Calculated properties

SrCuInP2 (C2/m) / r²SCAN shifted to the HSE06 gap / refractive index at 589 nm (at 26° from c) 3.31 / refractive index at 589 nm (along b) 3.37 / refractive index at 589 nm (at 39° from a) 3.56
Cu2ZnSiSeS3 (Cm) / r²SCAN shifted to the HSE06 gap / refractive index at 589 nm (along b) 2.69 / refractive index at 589 nm (at 15° from a) 2.72 / refractive index at 589 nm (at 50° from c) 2.79
Bi4Se3S3 (Pmc2_1) / r²SCAN shifted to the HSE06 gap + spin-orbit coupling / refractive index at 589 nm (along a) 5.34 / refractive index at 589 nm (along b) 5.18 / refractive index at 589 nm (along c) 4.71
C14H10CuN6O4 (Cc) / r²SCAN+rVV10 shifted to the HSE06 gap / refractive index at 589 nm (at 15° from a) 1.66 / refractive index at 589 nm (along b) 1.68 / refractive index at 589 nm (at 34° from c) 1.77
TlCo2O4 (P2/m) / r²SCAN+U shifted to the HSE06 gap / refractive index at 589 nm (along b) 4.03 / refractive index at 589 nm (at 23° from a) 3.28 / refractive index at 589 nm (at 10° from c) 3.86
Y9InSi3S21 (R3) / r²SCAN shifted to the HSE06 gap / refractive index at 589 nm (across c) 2.65 / refractive index at 589 nm (along c) 2.66
Y(SeO3)2 (P2_1/c) / r²SCAN shifted to the HSE06 gap / refractive index at 589 nm (perpendicular to the ab plane) 0.37 / refractive index at 589 nm (along a) 1.75 / refractive index at 589 nm (along b) 1.86
sodium hexachloropalladate(IV) (R-3) / r²SCAN+rVV10 shifted to the HSE06 gap / refractive index at 589 nm (across c) 2.34 / refractive index at 589 nm (along c) 2.37
KHgInCl6 (P-31c) / r²SCAN+rVV10 shifted to the HSE06 gap / refractive index at 589 nm (across c) 1.81 / refractive index at 589 nm (along c) 1.79
Li4Pb3O8 (R-3m) / r²SCAN shifted to the HSE06 gap / refractive index at 589 nm (across c) 2.15 / refractive index at 589 nm (along c) 2.03
C26H20N2O8 (P-1) / r²SCAN+rVV10 shifted to the HSE06 gap / refractive index at 589 nm (at 44° from c) 1.51 / refractive index at 589 nm (nearly perpendicular to the ac plane) 1.95 / refractive index at 589 nm (at 45° from a) 2.10
CsTl2ZnCl5 (I4/mcm) / r²SCAN+rVV10 shifted to the HSE06 gap / refractive index at 589 nm (across c) 1.98 / refractive index at 589 nm (along c) 1.95
indium titanate (Pnma) / r²SCAN shifted to the HSE06 gap / refractive index at 589 nm (along a) 2.16 / refractive index at 589 nm (along b) 2.27 / refractive index at 589 nm (along c) 2.17
Cr2Ge2O7 (C2/m) / r²SCAN+U shifted to the HSE06 gap / refractive index at 589 nm (at 22° from c) 1.92 / refractive index at 589 nm (along b) 1.95 / refractive index at 589 nm (at 12° from a) 2.02
FrAuCl4 (C2/c) / r²SCAN+rVV10 shifted to the HSE06 gap / refractive index at 589 nm (perpendicular to the ab plane) 1.83 / refractive index at 589 nm (along b) 2.02 / refractive index at 589 nm (along a) 2.15
SrLaAsO (Pmc2_1) / r²SCAN+rVV10 shifted to the HSE06 gap / refractive index at 589 nm (along a) 2.86 / refractive index at 589 nm (along b) 2.73 / refractive index at 589 nm (along c) 3.22
monoclinic sodium azide / r²SCAN shifted to the HSE06 gap / refractive index at 589 nm (along b) 1.40 / refractive index at 589 nm (at 16° from a) 1.40 / refractive index at 589 nm (at 32° from c) 2.33; vs experiment: NaN3 (R-3m): refractive index = 1.38 (in the basal plane)
NaMgAlH6 (P42nm) / r²SCAN shifted to the HSE06 gap / refractive index at 589 nm (across c) 1.88 / refractive index at 589 nm (along c) 1.89
C10H10BiN11 (Cmc2_1) / r²SCAN shifted to the HSE06 gap + spin-orbit coupling / refractive index at 589 nm (along a) 2.18 / refractive index at 589 nm (along b) 1.94 / refractive index at 589 nm (along c) 1.88
AuIrS2 (P2/c) / r²SCAN shifted to the HSE06 gap / refractive index at 589 nm (along b) 3.84 / refractive index at 589 nm (at 27° from c) 4.19 / refractive index at 589 nm (at 35° from a) 4.46
CuI (P-3m1) / r²SCAN+rVV10 shifted to the HSE06 gap / refractive index at 589 nm (across c) 2.40 / refractive index at 589 nm (along c) 2.49; vs experiment: CuI (F-43m): refractive index = 2.346 (at 589.3 nm); CuI (marshite, F-43m): refractive index = 2.346 (at 589 nm, natural crystal)
In2SiO5 (Pnnm) / r²SCAN shifted to the HSE06 gap / refractive index at 589 nm (along a) 1.74 / refractive index at 589 nm (along b) 1.76 / refractive index at 589 nm (along c) 1.75
Bi3ScMo2O12 (C2/c) / r²SCAN shifted to the HSE06 gap / refractive index at 589 nm (along b) 2.31 / refractive index at 589 nm (at 18° from c) 2.36 / refractive index at 589 nm (at 33° from a) 2.39
KBiCrCl6 (C2/c) / r²SCAN+U+rVV10 shifted to the HSE06 gap / refractive index at 589 nm (at 12° from c) 1.79 / refractive index at 589 nm (nearly perpendicular to the ac plane) 1.85 / refractive index at 589 nm (at 16° from a) 1.85
Li2CeTmSe4 (P2/m) / r²SCAN shifted to the HSE06 gap / refractive index at 589 nm (perpendicular to the bc plane) 2.30 / refractive index at 589 nm (along b) 2.41 / refractive index at 589 nm (along c) 2.42
CsYNiCl6 (P312) / r²SCAN+U+rVV10 shifted to the HSE06 gap / refractive index at 589 nm (across c) 1.69 / refractive index at 589 nm (along c) 1.68
TlCe2CuS4 (Cmcm) / r²SCAN shifted to the HSE06 gap / refractive index at 589 nm (along a) 2.53 / refractive index at 589 nm (along b) 2.53 / refractive index at 589 nm (along c) 2.59
RbLiBaCl4 (P21/m) / r²SCAN+rVV10 shifted to the HSE06 gap / refractive index at 589 nm (along b) 1.69 / refractive index at 589 nm (perpendicular to the bc plane) 1.69 / refractive index at 589 nm (along c) 1.71
Ba5Sm8Mn4O21 (I4/m) / r²SCAN+U shifted to the HSE06 gap / refractive index at 589 nm (across c) 2.07 / refractive index at 589 nm (along c) 2.04
Tb2GeBr2 (P-3m1) / r²SCAN+rVV10 shifted to the HSE06 gap / refractive index at 589 nm (across c) 2.10 / refractive index at 589 nm (along c) 3.17
BaAgCmSe3 (Cmcm) / r²SCAN+rVV10 shifted to the HSE06 gap / refractive index at 589 nm (along a) 2.88 / refractive index at 589 nm (along b) 2.78 / refractive index at 589 nm (along c) 2.84
sodium hexachlorotitanate (R-3) / r²SCAN+rVV10 shifted to the HSE06 gap / refractive index at 589 nm (across c) 1.98 / refractive index at 589 nm (along c) 1.99